Calculated properties

According to AM05, NbMo (space group Cmmm) has a theoretical band gap of 0.00 eV. At the PBE level, Pb₂HfTiO₆ (space group I4/m) (+3% uniaxial strain along [100]) shows a theoretical band gap of 2.19 eV. At the rVV10 level, SrTiO₃ (space group Amm2) shows a theoretical band gap of 1.94 eV. In the lab, SrTiO3 (Pm-3m) shows a band gap of 3.2 eV (bulk). According to AM05, La₁₁Ni₄In₉ (space group Cmmm) (+3.38% shear strain between [001] and [010]) has a theoretical band gap of 0.00 eV. At the r2SCAN+rVV10 level, SrZrO₃ (space group P4mm) shows a theoretical band gap of 3.88 eV. At the HSE06+D3(BJ) level, ScCl₃ (space group R3̄) shows a theoretical band gap of 5.20 eV. According to PBE, YInN₂ (space group P4/mmm) (+2% uniaxial strain along [110], other dimensions held) has a theoretical band gap of 0.00 eV. According to PBE, Cu₂ScN₂I (space group I4̄m2) has a theoretical band gap of 0.00 eV. According to HSE06@PBE, a two-dimensional structure of SnSSe has a theoretical band gap of 1.65 eV. According to r2SCAN, ZrNb3C2N2 (space group P-3m1) (P-3m1 order with 25% unlike pairs) has a theoretical band gap of 0.00 eV. According to HSEsol, InAlN2 (space group Cm) (Cm order with 54% unlike pairs) has a theoretical band gap of 2.42 eV. When Al0.5In0.5N (alloy, wurtzite, P63mc) is measured, the optical gap is 2.56 eV (film, sputtered on sapphire, degenerate n-type 10^20-10^21 cm-3, Burstein-Moss shifted). At the HSE03 level, TiSn2S4Se2 (space group P3m1) (+6.75% shear strain between [1-100] and [0001]) shows a theoretical band gap of 0.66 eV. At the LDA level, ZrAgTeSe (space group R3m) (at 8 GPa) shows a theoretical band gap of 0.00 eV. At the PBEsol level, hexagonal WO3 (space group P6/mmm) shows a theoretical band gap of 0.52 eV. Experiment gives WO3 (hexagonal, P6/mmm) an optical gap of 3.17 eV (nanostructure, hydrothermal nanosheet film grown with 20% ethanol, UV-Vis Tauc plot). According to PBEsol+D3, ordered CdS₀.₅Se₀.₅ (space group P3m1) has a theoretical band gap of 0.85 eV. According to r2SCAN, zinc-blende CdTe (+1% biaxial strain in the (111) plane) has a theoretical band gap of 1.06 eV. Experiment gives unstrained CdTe (F-43m) a band gap of 1.51 eV (single crystal, 300 K, optical absorption). According to HSE06+D3(BJ), ordered In₀.₂₅Ga₀.₇₅Se (space group P3m1) (+2% biaxial strain in the (0001) plane) has a theoretical band gap of 0.92 eV. According to PBE0, ordered GaP₀.₅As₀.₅ (space group P3m1) has a theoretical band gap of 2.36 eV. When GaP0.5As0.5 (alloy, F-43m) is measured, the band gap is 2.0 eV (300 K). According to PBEsol, CrMoN₂ (space group P6̄m2) (remark: not the ground state) has a theoretical band gap of 0.00 eV. At the HSE06@PBE level, Ca₂LaRuO₆ (space group R3̄) shows a theoretical band gap of 2.38 eV. According to RPBE, ZrSiC2 (space group Pm) has a theoretical band gap of 0.00 eV. At the PBE level, Mg2ScGa3O8 (space group Cm) (+1.5% biaxial strain in the (001) plane, other dimensions held) shows a theoretical band gap of 2.34 eV. At the rev-vdW-DF2 level, PtTe2 (space group P-3m1) (+3% uniaxial strain along [0001]) shows a theoretical band gap of 0.00 eV. In experiments on PtTe2 (layered 1T, P-3m1), the band gap is 0.5 eV (monolayer, scanning tunneling spectroscopy). At the optB86b-vdW level, CeNi₄Al (space group Cmmm) shows a theoretical band gap of 0.00 eV. At the PBE0 level, cubic perovskite CaSnO₃ (space group Pm3̄m) (at 4 GPa) shows a theoretical band gap of 4.14 eV. Experimentally, CaSnO3 (Pnma) at ambient pressure has a band gap of 4.4 eV (powder, diffuse reflectance). According to HSE06@PBE, In₂GaAl₃P₂N₄ (space group P1) (+3.6% biaxial strain in the (001) plane) has a theoretical band gap of 1.78 eV. According to PBE, SnSi7 (space group P-43m) (+1% biaxial strain in the (001) plane, other dimensions held) has a theoretical band gap of 0.21 eV. According to HSE06+D4, Ag₂S (space group Cmcm) (remark: doubtful: the step to a band edge, which was taken from another method's bands, may not hold here) has a theoretical band gap of 1.64 eV. In the lab, Ag2S (P21/c) shows a band gap of 1.14 eV. At the PBE level, ordered Mg₀.₅Cd₀.₅Te (space group I4̄2d) shows a theoretical band gap of 1.61 eV. According to PBE+D3, In4GaAs5 (space group Imm2) has a theoretical band gap of 0.00 eV. In experiments on Ga0.2In0.8As (alloy, F-43m), the band gap is 0.51 eV (film, 300 K, direct, epitaxial single crystal on (100) GaAs, n = 1e17 to 1e18 cm-3, electroreflectance). At the PBE level, Pb₂RuNbO₆ (space group P4/mcc) shows a theoretical band gap of 0.00 eV. At the r2SCAN0 level, zinc-blende GaAs shows a theoretical band gap of 1.90 eV. When GaAs (F-43m) is measured, the band gap is 1.43 eV (bulk).